* TiGeSi2N4O2 (P1), +2.4% [010] uniaxial strain: MACE-MPA-0 (machine-learned potential) energy relative to the unstrained cell 3.547 meV/atom, uniaxial stress, positive in tension 3.541 GPa
* K3LiCr2O8 (P-3m1): SevenNet-0 (machine-learned potential) bulk modulus 32 GPa
* tritungsten carbide (W3C) (Pnma), biaxially strained by -1.6% in the (010) plane: GGA-PBEsol volume 12.7 Å³ per atom
* ZrTiSe4 (Cmmm): GGA-PBE volume 25.0 Å³ per atom [experimental value: ZrTiSe4 (P2/m): volume = 23.13 Å³/atom (diffraction)]
* brucite-type H2NiO2, biaxially strained by +1.5% in the (0001) plane: HSE net moment 0.40 μB per atom
* Ru2LaKO6 (Amm2), biaxially strained by +3% in the (001) plane: r2SCAN+rVV10 energy relative to the unstrained cell 23.60 meV/atom, mean in-plane stress, positive in tension 10.10 GPa
* CdPbO2 (P21/m): PBE+D3(BJ) (remark: without LO-TO splitting) top optical phonon 481 cm⁻¹
* AlIn3P2As2 (R3m): GGA-PBE calculated smallest direct gap 0.281 eV
* PtWTe4 (Cm): LDA volume 25.1 Å³ per atom
* SiGe (Iba2), (001)-plane biaxial strain: +3.6%, cell clamped out of plane: GGA-PBE calculated band gap 0.00 eV [experimental value: Si0.5Ge0.5 (alloy, amorphous): optical gap = 1.43 eV (film, hydrogenated a-Si,Ge:H, about 50 at.% Ge, magnetron sputtered, Tauc plot)]
* ZrHfSe4 (I-4m2), -3% [001] uniaxial strain: PET-OMat-S+D3(BJ) (machine-learned potential) lowest optical phonon at the zone centre (negative if imaginary) 34.90 cm⁻¹
* Al2GaBN4 (Pm): GGA-PBE calculated band gap 3.18 eV
* Ta5Zr2HfSi4 (Cmm2): revTPSS density of states within about 0.4 eV of the Fermi level 0.562 states/eV per atom
* PbSi3C4 (Pmm2): PBE0 calculated smallest direct gap 2.617 eV
* andalusite (Al2SiO5): PW91 calculated band gap 5.00 eV [experimental value: band gap = 9.2 eV (andalusite, 300 K, normal-incidence specular reflectance)]
* BaGa2HfO6 (I-42m): GGA-PBEsol mean electron mass 0.40 electron masses